Calculated properties

| formula | space group | system | method | calculated band-gap energy [eV] | expt. |
|---|---|---|---|---|---|
| CdP$_4$ (cadmium tetraphosphide) | P2$_1$/c | - | DFT-HSE06 | 1.04 | band gap 1.15 eV (monoclinic, polycrystal, thermal gap from electrical measurements, resistivity and Hall constant) |
| KIn(TeO$_3$)$_2$ | Pnma | - | HSEsol | 4.01 | - |
| BiTaO$_4$ (bismuth orthotantalate) | Pnna | geometry optimized with r2SCAN | CAM-B3LYP | 7.47 | BiTaO4 (P-1): band gap 2.77 eV (powder, UV-visible diffuse reflectance) |
| TlBiTe$_2$ (thallium bismuth ditelluride) | R$\bar{3}$m | - | HSE06, corrected for spin-orbit coupling | 0.00 | - |
| β-gallium sesquiselenide | Cc | - | B3LYP | 2.16 | band gap 1.96 eV (β, 300 K, indirect, electroabsorption) |
| triclinic cupric tungstate | - | geometry optimized with r2SCAN | DFT-HSE06 | 3.56 | band gap 2.3 eV (triclinic, wolframite-related, 300 K, optical absorption) |
| NaB$_{15}$ | Imma | - | r2SCAN+D3 | 0.00 | - |
| TiS$_3$ (titanium trisulphide) | P2$_1$/m | geometry: r2SCAN-rVV10 | DFT-HSE06 | 1.09 | band gap 1.3 eV |